NaInO2 [R-3m] by HSE06 hybrid DFT => formation energy from the elements -1.7 eV atom⁻¹
Ba₂Ca₂P₂O [I4/mmm] by the study of doping limits (r2SCAN+rVV10, against HSE06's band edges) => n-type doping limit below the conduction band minimum -1.41 eV, lowest Fermi level attainable by p-type doping, referenced to the VBM -0.41 eV
La₃CuSiS₇ [P6₃] by r2SCAN meta-GGA => D_calc 4.48 g/cc, ΔE vs. competing phases -54 meV atom⁻¹, cohesive energy (E_coh) 5.31 eV atom⁻¹
Pt₅Ge [C2/m], Fᵢ defect by DFT-LDA (remark: with one Pt atom pushed out of its site) => binding energy of a single interstitial F atom -0.99 eV, partial atomic volume of a single added F atom 15.3 Å3
Mn₁₆Rh₁₅AgSi₁₆ [Cm] by DFT (PBEsol) => bulk modulus 163 GPa
Hg₈Cd₇MoTe₈Se₈ [P1] by r2SCAN+rVV10 => net magnetic moment μ 0.0 Bohr magnetons per atom
Ta₃AlC [Cmcm] by r2SCAN meta-GGA => shear modulus G 110 GPa, Young's modulus 284 GPa
La₂₀Ag₃AuS₃₂ [I-4] by r2SCAN meta-GGA => electronic contribution to the dielectric constant from r2SCAN 7.53
B20 PdGa, neutral V_Pd defect by r2SCAN meta-GGA => total magnetic moment change ΔM upon vacancy formation 0.00 μ_B
In₇V₈WO₃₂ [C2/m] by r2SCAN meta-GGA => cell volume per atom 13 Å3/atom
ZnBeS₂ [R3m], carriers: holes by HSE06 with spin-orbit coupling where it matters, at 300 K => density of states effective mass of holes calculated with the HSE06 hybrid functional 0.97 m0
ScTi₂N₃ [Immm] by r2SCAN meta-GGA => elongation of the Wulff shape 1, flatness of the equilibrium crystal shape 1, area-averaged γ of the equilibrium crystal shape (ECS) 1.446 J m-2, 5 nm particle formation energy -1.872 eV atom⁻¹, particle sphericity from the Wulff construction 0.81
Y2Au3Cd3 [R3m] by r2SCAN meta-GGA => shear modulus G 16 GPa, Young's modulus 45 GPa
ThMoSn₂ [Pnma], (010) slab by r2SCAN+rVV10 => E_surf 1.0 J m-2
orthorhombic MnCoSi [Pnma], (101) surface by r2SCAN meta-GGA (remark: on (101), nearest to Co) => energy barrier for dissociating gaseous H₂ on the surface (r²SCAN) 0.099 eV, r2SCAN transition-state energy for H₂ dissociation 0.10 eV
Li₃ScCl₆ [C2] by r2SCAN meta-GGA => D_calc 2.22 g/cc, ΔE vs. competing phases 1 meV atom⁻¹, cohesive energy (E_coh) 3.87 eV atom⁻¹
Ba₂ZnTeO₆ [Fm-3m] by r2SCAN+rVV10 => cell volume per atom 13 Å3/atom
BaPt5 [P6/mmm], (10-10) surface by r2SCAN meta-GGA => ΔE_H* (r2SCAN) -0.73 eV, CO adsorption energy using the regularized-restored SCAN (r²SCAN) functional -2.523 eV, E_ads(H) − E_ads(CO) (r²SCAN) 1.80 eV
Nb8Rh23Al [P4/mmm] by r2SCAN meta-GGA => net magnetic moment μ 0.0 Bohr magnetons per atom
V₆MnGe [Pmna] by r2SCAN meta-GGA => D_calc 6.87 g/cc, ΔE vs. competing phases 23 meV atom⁻¹, cohesive energy (E_coh) 4.62 eV atom⁻¹, Fermi-level density of states 0.85 per eV per atom
CsSrBr3 [Pnma], (010) surface by r2SCAN+rVV10 => E_surf 0.3 J m-2
Fe₆CoGe [R-3m] by r2SCAN meta-GGA => maximum local magnetic moment 2.93 μ_B, magnetization 2.18 T, unsigned degree of spin polarisation at EF 37 %, lowest energy among non-FM spin configurations, referenced to FM 47 meV per magnetic atom
orthorhombic strontium plumbate [Pnma] by r2SCAN meta-GGA => formation energy from the elements -1.9 eV atom⁻¹; vs observed: formation enthalpy -949.4 kJ/mol (powder, 298.15 K, isoperibol solution calorimetry in 6M HCl)
Zr₃GeO₈ [I-42m] by r2SCAN meta-GGA => D_calc 5.96 g/cc, ΔE vs. competing phases 2 meV atom⁻¹, cohesive energy (E_coh) 6.89 eV atom⁻¹